Experimentally, AgTe (orthorhombic, Pnma) has a band gap of 0.73 eV. HSE06 predicts that AgTe in Pbca has a theoretical energy gap of 1.0 eV.
r²SCANh predicts that ScAuS2 in R-3m has a theoretical energy gap of 2.1 eV.
In experiments on CdS (wurtzite, P63mc), the band gap is 2.45 eV. HSE06 predicts that CdS (cadmium(II) sulfide) in R3m has a theoretical energy gap of 2.1 eV.
r2SCAN gives Sc2CaO3 in Immm a theoretical energy gap of 0.0 eV.
HSE06 gives MoWO6 in Pc a theoretical energy gap of 3.1 eV.
G0W0 with spin-orbit coupling predicts that Li2Na3SbO5 in C2/m has a theoretical energy gap of 5.0 eV.
r²SCAN+U predicts that CoPbSiO4 in P6_3 has a theoretical energy gap of 3.4 eV.
r2SCAN gives PtRhMg4 in I422 a theoretical energy gap of 0.0 eV.
HSE06 predicts that Pd2Rb4PoSe2S in Pmm2 has a theoretical energy gap of 1.2 eV.
r²SCAN+U+rVV10 predicts that Mg4CuO5 in P-1 has a theoretical energy gap of 1.9 eV.
HSE06 predicts that MoWGe2As2 in Cm (remark: without spin-orbit coupling) has a theoretical energy gap of 0.1 eV.
r²SCAN+rVV10 gives Sn3CaTe4 in R3m a theoretical energy gap of 0.3 eV.
r²SCAN+rVV10 predicts that BiTl in Pmma has a theoretical energy gap of 0.0 eV.
r²SCAN+rVV10 gives VTaCu2Ag2Cs2Te8 in P1 a theoretical energy gap of 0.8 eV.
r2SCAN predicts that In2Si2O7 in Fd-3m has a theoretical energy gap of 2.7 eV.
HSEsol predicts that Zn4Si10O23F2 in C2 has a theoretical energy gap of 5.8 eV.
HSE06 predicts that VCu3SeS3 in R3m has a theoretical energy gap of 1.9 eV.
HSE06 gives Pt3Cd2HgTe6Cl6 in P-31m a theoretical energy gap of 0.6 eV.
HSE06 gives Y3Gd4LaO8Te2F4 in P4mm a theoretical energy gap of 2.0 eV.
HSE06 gives NbTlS3 in Pnma a theoretical energy gap of 0.9 eV.
G0W0 with spin-orbit coupling predicts that ZnB2Se4 in I-42m has a theoretical energy gap of 2.3 eV.
As measured, In2Te3 (α, F-43m) has a band gap of 1.1 eV (298 K). HSE06+D3 gives In2Te3 (diindium tritelluride) in R-3m a theoretical energy gap of 0.0 eV.
HSE06 gives GaCsSb3As in Pnma a theoretical energy gap of 1.0 eV.
Experiment gives CdTiO3 (Pnma) a band gap of 2.8 eV (powder, diffuse reflectance). r²SCANh gives CdTiO3 in Pnma a theoretical energy gap of 3.5 eV.